| crystal | space group | case | theory | remark | result | experiment |
|---|---|---|---|---|---|---|
| hexagonal MoVS4 | P-6m2 | neutral S vacancy defect (Va(S)) (next to 3 V), 24-atom supercell | r2SCAN+D3(BJ) | - | density of states within about 0.4 eV of the Fermi level 0.220 states/eV per atom | - |
| cubic double perovskite Ba2NaOsO6 | - | neutral H interstitial defect (H(i)), 30-atom supercell | WC | - | net spin moment of the cell 3.116 μB; largest spin moment on one atom 0.782 μB | - |
| cubic ordered CdTe0.75Se0.25 | P-43m | - | DFT (LDA) | - | volume 32 Å³ per atom | - |
| Be2Zn3Se2Te3 | Cm | - | DFT-PBE | - | mean electron mass 0.13 electron masses | - |
| hexagonal MoSTe | P6_3mc | two-dimensional crystal, 1-layer-thick film | DFT (LDA) | doubtful | ionization potential 4.7 eV | - |
| trigonal ordered In0.25Ga0.75S | P3m1 | S-site Sb (Sb(S)) (site 1 of 4), substituted fraction x = 1/16 | PBE+D3(BJ) | - | lattice constant a 3.649 Å; lattice constant c 16.02 Å; mean distance from the doped site to its 3 nearest neighbours 2.826 Å; change in volume per atom 2.690 % | - |
| monoclinic ordered GeS0.75Se1.25 | C2 | - | DFT-PBE | - | energy of formation -0.3 eV per atom | - |
| beta-Si3N4 | P6_3/m | neutral Li interstitial defect (Li(i)), Si-rich limit, 28-atom supercell | PBE+D3(BJ) | doubtful: it includes the strain energy of another functional's geometry | defect formation energy 1.7 eV | - |
| orthorhombic TiSi | Cmmm | Ti-site Hf (Hf(Ti)), substituted fraction x = 1/16 | DFT-PBEsol | - | lattice constant a 3.625 Å; lattice constant b 4.162 Å; lattice constant c 3.793 Å; mean distance from the doped site to its 12 nearest neighbours 2.790 Å; change in volume per atom 1.365 % | - |
| monoclinic Cu3In2AlO6 | C2/m | - | MACE-MPA-0 (machine-learned potential) | - | lowest optical phonon at the zone centre (negative if imaginary) 60.10 cm⁻¹ | - |
| rhombohedral ReAg2Cl6 | R-3 | two-dimensional crystal, 1-layer-thick film | HSE06@PBE | - | largest spin moment on one atom 2.177 μB | - |
| Hf2TiMoC4 | C2/m | (010) surface, 6.3 Å film | PET-OMat-S (machine-learned potential) | - | surface energy 2.9 J/m² | - |
| tetragonal SrTiO3 | I4/mcm | - | DFT-PBEsol | - | theoretical band gap 1.9 eV | band gap = 3.26 eV (perovskite, single crystal, 3 K, optical absorption) |
| orthorhombic ordered Zr0.5Ti0.5Si2(110) slab | F222 | 6.4 Å thick layer | DFT-r2SCAN | - | density of states within about 0.2 eV of the Fermi level 0.472 states/eV per atom | - |
| rhombohedral AgInTe2(11-20) slab | R3m | 4.6 Å thick layer | DFT-PBEsol | - | ionization potential 5.4 eV | - |
| monoclinic YSc5N6 | C2/m | neutral N vacancy defect (Vac(N)) (next to 6 Sc), 36-atom supercell | DFT-r2SCAN | - | mean outward shift of the defect site's first shell of neighbours 0.089 Å; largest shift of a host atom 0.106 Å | - |
| trigonal Hf2ZrC3 | P-3m1 | Zr-site Ti (Ti(Zr)), substituted fraction x = 1/4 | SevenNet-l3i5 (machine-learned potential) | - | substitution energy 0.3 eV | - |
| tetragonal KIn4(100) slab | I4/mmm | 9.9 Å thick layer | DFT (LDA) | - | density of states within about 0.2 eV of the Fermi level 0.538 states/eV per atom | - |
| TiP-type HfP(11-20) slab | - | 9.1 Å thick layer | DFT-PBEsol | - | density of states within about 0.2 eV of the Fermi level 0.496 states/eV per atom | - |
| WMoO4 | Cmmm | (010) surface, 14.0 Å film | DFT-PBEsol | - | density of states within about 0.2 eV of the Fermi level 0.345 states/eV per atom | - |
| rhombohedral ordered GeSe0.75S0.25 | R3m | - | rVV10 | - | mean electron mass 0.34 electron masses | - |
| monoclinic MnWO4(001) slab | P2/c | 10.0 Å thick layer | SCAN | - | net moment 0.8 μB per atom | - |
| pyrite-type GeO2(001) slab | - | 7.1 Å thick layer | HSE06@PBE | - | electron affinity 6.2 eV | - |
| monoclinic Ba2FeNiF8 | Cm | - | DFT-PBE | - | largest spin moment on one atom 3.789 μB | - |
| TiO2 | - | film, in (100) orientation,, around 12 Å in thickness | DFT-PBEsol | - | ionization potential 6.1 eV | - |
| trigonal NaCrS2(11-20) slab | P-3m1 | 7.0 Å thick layer | PBE+U | doubtful: it includes the strain energy of another functional's geometry | surface energy 0.8 J/m² | - |
| chalcopyrite LiInSe2 | I-42d | (110) surface, 6.3 Å film | revTPSS | - | ionization potential 5.8 eV | - |
| Li5GaN2Te | P4/mmm | As substituting for Te, 1 in 4 | DFT-PBE | doubtful: it includes the strain energy of another functional's geometry | substitution energy 1.1 eV | - |
| tetragonal NaYBi(001) slab | I4/mmm | 8.3 Å thick layer | DFT-PBE | - | work function 3.1 eV | - |
| orthorhombic VS(001) slab | Pnma | 5.7 Å thick layer | DFT-PBEsol | - | work function 4.5 eV | - |
| orthorhombic ordered Ge0.7Sn0.1Si0.2 | Imm2 | - | r2SCAN+rVV10 | doubtful: it includes the strain energy of another functional's geometry | energy of mixing from Ge7Si3 and Ge7Sn3 in the Cm structure 21.23 meV/atom | - |
| MgSn4GeO6 | - | two-dimensional crystal | DFT-PBEsol | doubtful | ionization potential 5.3 eV | - |